DFT results

## ZrTaCN (No. 156)
DFT (PBEsol) results
computed band gap: 0.0 eV

## ZrSSe (No. 74), (110) surface plane, 10.7 Å thick film
HSE06@PBE results
computed band gap: 1.6 eV
measured: bulk ZrSSe (alloy, P-3m1): band gap 1.32 eV (optical absorption)

## AlGa₄N₃P₂ (No. 160), (112̄0) surface plane, 5.1 Å thick film
DFT-LDA results
computed band gap: 0.8 eV

## MoSeTe (P3m1), sheet, 4 layers
rev-vdW-DF2 results
computed band gap: 0.0 eV

## AlBN2 (Pmc21), (010) surface, 10.1 Å film
DFT (PBE) results
computed band gap: 2.1 eV

## ordered Sc₀.₅Ga₀.₅N (No. 156), (112̄0) surface plane, 8.5 Å thick film
DFT-LDA results
computed band gap: 1.7 eV

## zinc metastannate (No. 155)
r2SCANh results
computed band gap: 2.4 eV
measured: ZnSnO3 (phase not stated): band gap 3.5 eV (1e+20 carriers per cm³)

## stishovite (silica), (100) surface plane, 8.5 Å thick film
DFT (PBE) results
computed band gap: 4.6 eV
measured: bulk SiO2 (P42/mnm): optical gap 8.75 eV (single crystal, 290 K, optical absorption threshold)

## RbKSeBr3Cl3 (R3m)
PBE+D3(BJ) results
computed band gap: 1.9 eV

## NiAs-type PtSb (No. 194), (101̄0) surface plane, 3.7 Å thick film
vdW-DF-C09 results
computed band gap: 0.0 eV
measured: bulk PtSb (B8_1, P63/mmc): band gap 0 eV (a metal, no gap)

## gamma-molybdenum monocarbide
optB86b-vdW results
computed band gap: 0.0 eV
measured: MoC (phase not stated): band gap 0 eV (a metal, no gap)

## ordered CdSe₀.₅Te₀.₅ (No. 156), (112̄0) surface plane, 4.4 Å thick film
HSE06@PBE results
computed band gap: 2.9 eV

## rutile tin dioxide (No. 136), (100) surface plane, 12.1 Å thick film
DFT-LDA results
computed band gap: 1.1 eV
measured: bulk SnO2 (P42/mnm): band gap 3.47 eV (298 K)

## ordered Ta₀.₂₅Nb₀.₇₅S₂ (No. 65), (100) surface plane, 12.7 Å thick film
DFT (PBEsol) results
computed band gap: 0.0 eV

## MgS (P63mc)
HSE06@PBE results
computed band gap: 4.4 eV

## MnAs (Pnma), (100) surface, 8.1 Å film
DFT (PBE) results
computed band gap: 0.0 eV
measured: bulk MnAs (P63/mmc): band gap 0 eV (metallic, no gap)